Computed values

orthorhombic TiGeSi (Fdd2) was studied in r2SCAN meta-GGA, where its formation energy equals -0.43 eV/atom.
Within r2SCAN meta-GGA, orthorhombic HfSc2Se4 (Cmmm) is found to have a G of 45 GPa and a modulus of elasticity of 111 GPa.
CaGe4O9 (C2) was studied in r2SCAN meta-GGA, where its crystallographic density Dx equals 4.65 g/cc, its energy relative to competing phases equals 27 meV/atom and its crystal binding energy relative to isolated atoms equals 5.14 eV/atom. In the lab, CaGe4O9 (hexagonal) shows a density of 4.61 g/cm³.
monoclinic Nb10LiO18 (P2_1/c) was studied in r2SCANh, where its largest atom-resolved magnetic moment equals 0.12 μB and its net magnetization equals 0.03 T.
AlHf2N MAX phase (P6_3/mmc) was studied in Boltzmann equation in the hybrid HSE06 (remark: without scattering by electrons; metallic, and in good metals electrons carry most of the heat; the lattice part leaves out scattering by electrons, so may be too high), where its electronic thermal conductivity at 300 K from the Wiedemann–Franz law (r2SCAN) equals 40.00 W/m-K, its ratio of maximum to minimum directional lattice thermal conductivity at 300 K from the Boltzmann transport equation with HSE06 equals 1.97, its smallest eigenvalue of κ_lat (HSE06, phonon BTE, T = 300 K) equals 16.67 W/m-K, its average lattice thermal conductivity at 300 K from the Boltzmann transport equation (HSE06) equals 27.49 W/m-K and its isotropically averaged κph for 50 nm grains at 300 K at the HSE06 level equals 10.3 W/m-K.
hexagonal Zn3Rh2Ba (P6/mmm) was studied in a learned potential, harmonic, on a structure that the potential relaxed and DFT didn't, where its wavenumber of the lowest-lying q = 0 optical phonon computed with an ML potential (negative for an unstable mode) equals 69 cm-1, its ω_max(Γ) (MLIP, no LO-TO splitting) equals 234 cm-1, its minimum phonon frequency over cell-doubling q-points with a machine-learned interatomic potential (negative values denote imaginary frequencies) equals 31 cm-1, its MLIP minimum phonon frequency ω_min (negative if imaginary, otherwise 0) equals 0 cm-1, its phonon ω_max (MLIP) equals 239 cm-1 and its MLIP-predicted mean phonon wavenumber equals 131 cm-1.
rhombohedral WLu6O12 (R-3) was studied in a fit to the RPA's screening (on r2SCAN's bands), where its screening wave vector equals 1.45 Å⁻¹.
tetragonal HgLi2SiTe4 (I-42m) was studied in a model fitted to full electron-phonon transport (PBEsol, on bands fitted to HSE06's, with spin-orbit coupling), where its maximum n-type power factor (direction-averaged, from a model fitted to full matrix elements) equals 10 μW/(cm K²).
Within DFT (PBEsol), kyanite (Al2SiO5) (temperature: 300, grain: 20) is found to have a phonon thermal conductivity κph in the best heat-conducting direction at 300 K (Boltzmann transport, PBEsol functional) of 25.29 W/m-K, a κl,avg (300 K, isotopically pure, BTE, PBEsol) of 22.12 W/m-K, a PBEsol-BTE ratio of four-phonon to total scattering for heat-transporting modes at T = 300 K of 2.1 %, a Λ50 (PBEsol phonon BTE, 300 K) of 88.2 nm, a κL along a at 300 K (PBEsol, phonon BTE) of 23.11 W/m-K and a lattice thermal conductivity along the b axis at 300 K from the Boltzmann transport equation with PBEsol of 20.58 W/m-K. As measured, it has a thermal conductivity of 14.1 W/(m K) (kyanite, 298 K, mean over directions, natural).
rhombohedral Sn4KSe8 (R-3m) was studied in the Boltzmann equation for a metal (on r2SCAN's electron-phonon coupling, with PBEsol's spin-orbit correction), where its electron MFP at 300 K (r²SCAN, incl. SOC correction if any) equals 2.9 nm, its r2SCAN electron-phonon resistivity at 300 K, SOC-corrected where applicable equals 189.27 μΩ·cm, its r2SCAN square-wire resistivity ρ (w = 8 nm, T = 300 K, any SOC correction included) equals 152.6 μΩ·cm, its τ_Drude (300 K, r2SCAN, SOC-corrected where applicable) equals 5.8 fs, its resistivity anisotropy ρ_max/ρ_min (r2SCAN, with any spin-orbit correction) equals 58.50 and its ρph(300 K) along the best-conducting direction (r2SCAN, SOC-corrected where applicable) equals 127.26 μΩ·cm.
orthorhombic barium metaniobate (Pmma) was studied in HSE06 hybrid DFT, where its theoretical lowest direct bandgap equals 3.89 eV and its theoretical Eg (with SOC) equals 3.27 eV. As measured, BaNb2O6 (C2221) has a band gap of 3.77 eV (powder, diffuse reflectance) and a band gap of 3.84 eV (powder, diffuse reflectance).
Within r2SCAN+rVV10, rhombohedral Zr4InSe8 (R-3m) is found to have a plasma frequency for light polarized along a of 2.36 eV, a plasma energy along the b direction of 2.36 eV, a plasma frequency along the c axis of 0.75 eV and a ħω_p (largest principal component) of 2.36 eV.
Within B3LYP, Cd4TeSe3 (Pmm2) is found to have a mean atomic volume of 31.9 Å^3/atom.
Within r2SCAN meta-GGA, the (20-21) surface plane of hexagonal Y166 (P6/mmm) is found to have a surface energy per unit area of 0.93 J m⁻².
The (100) surface plane of tetragonal Ga2Ca3Ge2SiO12 (I4_1/acd) was studied in r2SCAN meta-GGA (remark: may be polar), where its surface energy per unit area equals 1.48 J m⁻².
Within Boltzmann equation in r2SCAN+U, orthorhombic V2MgO5 (Cmcm) (remark: without scattering by spins) is found to have a ratio of maximum to minimum directional lattice thermal conductivity at 300 K from the Boltzmann transport equation with r2SCAN+U of 1.50, a lattice thermal conductivity along the least conductive direction at 300 K (r2SCAN+U) of 4.82 W/m-K and a r2SCAN+U BTE lattice thermal conductivity κ_lat at 300 K, averaged over x, y and z of 6.32 W/m-K.